PBEsol predicts that Te replacing Cl (Te_Cl) in ordered Cs0.5Rb0.5Cl (No. 123) (1 in every 16 substituted) has a substitution energy of 3.69 eV.
PBE predicts that the NbO4Ti (100) surface (No. 65) (d_slab = 6.6 Å) has a work function of 4.75 eV.
PBEsol predicts that KTaO3 (C2/m) has a volume of 15.7 Å³/atom. Experimentally, KTaO3 (Pm-3m) has a volume of 12.69 Å³/atom (298 K, diffraction).
PBE predicts that W replacing Nb (W_Nb) in HfN2Nb (No. 187) (11.1% W doping) has a density of states within about 0.4 eV of the Fermi level of 0.357 states/eV per atom.